Calculated properties

Calculations on PdY3Zn2 (space group No. 123) with GGA-PBEsol yield a min. optical phonon freq. at Γ (imag. as negative) of 72.93 cm-1.
Calculations on Ti2WNi (space group P4/mmm) with r²SCAN yield a min. optical phonon freq. at Γ (imag. as negative) of 149.1 cm-1.
Calculations on BaGa2Ni2 (space group No. 139) with SevenNet-0 (machine-learned potential) yield a min. optical phonon freq. at Γ (imag. as negative) of 73.94 cm-1.
With PET-OMAD-S (machine-learned potential), we obtain for AgAlZr2 (space group No. 123) (+1.5% strain along [110], no Poisson relaxation) a min. optical phonon freq. at Γ (imag. as negative) of 99.90 cm-1.
With r²SCAN, we obtain for CdIrRhTi (space group No. 216) a min. optical phonon freq. at Γ (imag. as negative) of 163.1 cm-1.
Calculations on GaIn2Na3O6 (space group No. 12) (lattice fixed to that of Ag3In2GaO6) with GGA-PBEsol yield a min. optical phonon freq. at Γ (imag. as negative) of -143.1 cm-1.
Calculations on As3ScSe6 (space group No. 160) with rVV10 yield a min. optical phonon freq. at Γ (imag. as negative) of 10.99 cm-1.
Calculations on Ti6InSn (space group P-6m2) with DFT-LDA yield a min. optical phonon freq. at Γ (imag. as negative) of 82.42 cm-1.
With HSE06+D3(BJ), we obtain for S6SnTiZr (space group No. 156) a min. optical phonon freq. at Γ (imag. as negative) of 30.12 cm-1.
With r²SCAN, we obtain for In4AsSb3 (space group R3m) a min. optical phonon freq. at Γ (imag. as negative) of 29.68 cm-1.
Calculations on Cs2CaH2F2 (space group I4/mmm) (at 4 GPa) with optB88-vdW yield a min. optical phonon freq. at Γ (imag. as negative) of 59.81 cm-1.
Calculations on Ag2Ca (space group No. 74) ((010) biaxial strain, ε = -1.5%) with MACE-MPA-0 (machine-learned potential) yield a min. optical phonon freq. at Γ (imag. as negative) of 44.76 cm-1.
Calculations on Bi2Ca2SSr2 (space group No. 139) (ε_[001] = -1.5%, uniaxial) with PET-MAD-S 1.6 (machine-learned potential) yield a min. optical phonon freq. at Γ (imag. as negative) of 48.74 cm-1.
With r²SCAN, we obtain for FeNi2S4 (space group No. 12) (remark: doubtful) a min. optical phonon freq. at Γ (imag. as negative) of 94.03 cm-1.
Calculations on orthorhombic lanthanum scandate (ε_[010] = +2.4%, uniaxial) with r²SCAN+D3(BJ)-ATM yield a min. optical phonon freq. at Γ (imag. as negative) of 92.54 cm-1, an average electronic part of the relative permittivity of 4.625 and a zero-frequency electronic refractive index (directional average) of 2.151. In experiments on LaScO3 (Pnma), the refractive index is 2.15 (film, ellipsometry at 400 nm).
With GGA-PBEsol, we obtain for CoCuRu2 (space group No. 166) a min. optical phonon freq. at Γ (imag. as negative) of 99.73 cm-1.